r2SCAN gives iridarsenite (iridium diarsenide) a V/N of 18 Å^3/atom. When IrAs2 (P21/c) is measured, the volume is 17.34 Å³/atom (diffraction). LAK gives rock-salt europium selenide [Fm-3m] a V/N of 30 Å^3/atom. When EuSe (Fm-3m) is measured, the volume is 29.66 Å³/atom (diffraction). vdW-DF2 predicts that KZn4B3O9 [P2/c] has a V/N of 14 Å^3/atom. In the lab, it shows a volume of 12.70 Å³/atom (diffraction). LAK predicts that tetragonal Heusler SnFeRh2 has a V/N of 16 Å^3/atom. PBE0 gives double perovskite NbYbSr2O6 a V/N of 14 Å^3/atom. Measurements on it find a volume of 13.83 Å³/atom (295 K, diffraction). PBE+D3 gives PbVO2(SeO3)F [Pbca] a V/N of 15 Å^3/atom. Experiment gives it a volume of 14.46 Å³/atom (293 K, diffraction). MACE-MPA-0 (a learned potential that was trained on PBE), at its own relaxed structure and not DFT's predicts that AlB2-type manganese diboride has a V/N of 7 Å^3/atom. In the lab, it shows a volume of 7.93 Å³/atom (diffraction). PBE gives NaB3O5 (sodium triborate) [P2_1/c] a V/N of 12 Å^3/atom. When NaB3O5 (P21/c) is measured, the volume is 11.12 Å³/atom (diffraction). AM05 gives CsB3O5 (cesium triborate) [P2_12_12_1] a V/N of 14 Å^3/atom. Experiment gives it a volume of 13.35 Å³/atom (diffraction). vdW-DF2 gives Heusler SnHfRu2 [Fm-3m] a V/N of 18 Å^3/atom. PBE+D3 predicts that FeSi-type AlPt has a V/N of 14 Å^3/atom. PBE+U gives filled skutterudite Fe4PrP12 a V/N of 14 Å^3/atom. In the lab, it shows a volume of 14.03 Å³/atom (diffraction). revPBE+D3 predicts that LaAuSb2 (lanthanum gold antimonide) [P4/nmm] has a V/N of 25 Å^3/atom. In the lab, it shows a volume of 25.66 Å³/atom (diffraction). PBE gives SrSn2Se4 (strontium tin selenide) [Fdd2] a V/N of 31 Å^3/atom. As measured, it has a volume of 28.99 Å³/atom (293 K, diffraction). RPBE gives L12 Pd3Y [Pm-3m] a V/N of 18 Å^3/atom. As measured, it has a volume of 16.74 Å³/atom (diffraction). r2SCAN gives rhombohedral antimony telluride [R-3m] a V/N of 34 Å^3/atom. As measured, it has a volume of 31.97 Å³/atom (302 K, diffraction). RPBE predicts that NaCl-type tin telluride has a V/N of 34 Å^3/atom. Measurements on it find a volume of 31.45 Å³/atom (diffraction). vdW-DF-cx predicts that TaNi3 intermetallic [P2_1/m] has a V/N of 12 Å^3/atom. Experimentally, TaNi3 (Pmmn) has a volume of 12.22 Å³/atom (diffraction). r2SCAN, at 300 K with vibrations predicts that malayaite (SnCaSiO5) has a V/N of 12 Å^3/atom. Measurements on it find a volume of 12.17 Å³/atom (diffraction). revPBE gives YVO4 (yttrium orthovanadate) [I4_1/amd] a V/N of 14 Å^3/atom. Experimentally, it has a volume of 13.28 Å³/atom (diffraction). r2SCAN0 gives Cs (cesium) [Im-3m] a V/N of 125 Å^3/atom. Experiment gives it a volume of 111.66 Å³/atom (78 K, diffraction). rVV10 gives SmPd2Al3 intermetallic [P6/mmm] a V/N of 18 Å^3/atom. As measured, SmPd2Al3 (P6/mmm) has a volume of 17.76 Å³/atom (diffraction). vdW-DF3-opt2 gives Sb2O5 [C2/c] a V/N of 12 Å^3/atom. In the lab, Sb2O5 (C2/c) shows a volume of 11.37 Å³/atom (diffraction). r2SCAN+D3 gives Magnéli phase V5O9 [P-1] a V/N of 10 Å^3/atom. In experiments on V5O9 (P-1), the volume is 9.99 Å³/atom (diffraction).